First-principles data

- Zn3Ga2Se6 (space group C2): HSE06 calculated band gap 2.13 eV
- KBe2(BO3)F2 (space group R32): r²SCAN+rVV10 calculated density 2.53 g cm⁻³, formation energy with respect to competing phases -22 meV atom⁻¹, E_coh 5.89 eV/atom; vs observed: density 2.4 g/cm³ (single crystal)
- LaMg4Zn2 (space group Pnnm): r2SCAN volume per atom 22.5 Å^3/atom
- Ca2CdP2 (space group Cmc21): HSE06 volume per atom 23.9 Å^3/atom; vs observed: volume 23.95 Å³/atom (296 K, diffraction)
- rock-salt LuTe (space group Fm-3m): r2SCAN shear elastic modulus 21 GPa, E 59 GPa
- (021) Ba3Ag3Au2 surface (space group Cmcm): r2SCAN surface energy per unit area 0.55 J m⁻²
- LaBiS3 (space group P21/m): r²SCAN+rVV10 E_f -1.46 eV/atom
- BeGeAs2 (space group I-42d): MPB, on r²SCAN with the gap of HSE06 smallest centre-to-centre separation of a waveguide pair at λ = 1550 nm 1054 nm
- CdZn3S4 (space group P-43m): strained cells' levels (r²SCAN, without spin-orbit coupling) hole deformation potential 1.9 eV
- Zr2AlN (space group Cmcm): r2SCAN shear elastic modulus 102 GPa, E 252 GPa
- Ba5W2N7 (space group P-1): r2SCAN (remark: without LO-TO splitting) highest optical phonon frequency at Γ 878 cm^-1
- LiV4O5F7 (space group P1): Boltzmann equation in r²SCAN+U relative contribution of phonon coherences to the lattice thermal conductivity at room temperature (BTE, r2SCAN+U) 14.00 %, mean fractional linewidth ⟨Γ/ω⟩ at room temperature from the r2SCAN+U phonon Boltzmann equation 2.50 %
- C8N2F4 (space group C2): HSE06 calculated band gap 3.79 eV
- (132) Sc3Ni3Zn surface (space group Cmcm), no spin: r2SCAN surface energy per unit area 1.70 J m⁻²
- Rb3TeSe2 (space group P-62m): G₀W₀@r²SCAN, with spin-orbit coupling where it matters, averaged at 300 K, over all directions average electron effective mass (G0W0) 0.232 m_e
- Y4GeTe3 (space group Cmmm), (010) surface: r²SCAN+rVV10 surface energy per unit area 0.71 J m⁻²
- HfCoAl2 (space group Cmcm), (041) surface, no spin: r2SCAN surface energy per unit area 2.15 J m⁻²
- Magnéli phase V4O7: r2SCAN largest site-resolved magnetic moment 1.28 Bohr magnetons, magnetisation μ_0M 0.63 T, energy of the lowest non-ferromagnetic order relative to the ferromagnetic state 26 meV per magnetic atom
- CdCN2 (space group R-3m): r2SCAN static relative permittivity 11.0
- Ag2ZnSiO4 (space group Pc): HSE06, with r²SCAN's spin-orbit correction calculated energy gap of the photodiode's absorbing layer 2.17 eV
- (100) Ti3MoN4 surface (space group Pm-3m): r2SCAN surface energy per unit area 1.34 J m⁻²
- orthorhombic GdAlO3: r2SCAN volume per atom 10.4 Å^3/atom; vs observed: volume 10.38 Å³/atom (295 K, diffraction)
- MgCd2S3 (space group Imm2): HISS calculated bandgap energy E_g from HISS 3.30 eV, calculated HISS minimum direct gap minus fundamental gap 0.00 eV
- SiPN3 (space group P21), element: P: an NMR calculation (GIPAW in PBEsol, calibrated on measured shifts) average ³¹P chemical shift -42 ppm
- BaNi2P3 (space group Cmcm): anisotropic Eliashberg theory in r²SCAN anisotropic Eliashberg T_c (r2SCAN, with any spin-orbit correction) 0.1 K
- Sr2GaGeN (space group P21/m): r2SCAN calculated band gap 0.22 eV
- B2 ScPt (space group Pm-3m): Meep, on r²SCAN extinction ratio of the wire-grid polariser at a wavelength of 248 nm 37.2 dB, wire-grid transmission for the passed polarisation at 248 nm 47 %
- NaErMo2O8 (space group I-4): r²SCANh calculated density 5.75 g cm⁻³, formation energy with respect to competing phases -26 meV atom⁻¹; vs observed: NaErMo2O8 (tetragonal, I41/a): density 5.59 g/cm³ (theoretical density from crystal structure)
- (331) La2Pt2O7 surface (space group Fd-3m): r2SCAN (remark: may be polar) surface energy per unit area 1.33 J m⁻²
- Sc3Hf2N4 (space group C2/m), spin-orbit: if heavy: the Boltzmann equation for a metal (r²SCAN, scaled by Ziman's formula, with PBEsol's spin-orbit correction) phonon contribution to the electrical resistivity at 77 K (Ziman formula) 2.06 micro-ohm cm
- GaSiO3 (space group P-31m), temperature: 600: HSE06 c-axis lattice thermal conductivity at 600 K from the Boltzmann transport equation with HSE06 12.48 W/(m·K)
- Bi3Se4Br (space group C2/m): strained cells' stresses (r²SCAN+rVV10) longitudinal elastic constant c_l (input to AMSET) 56 GPa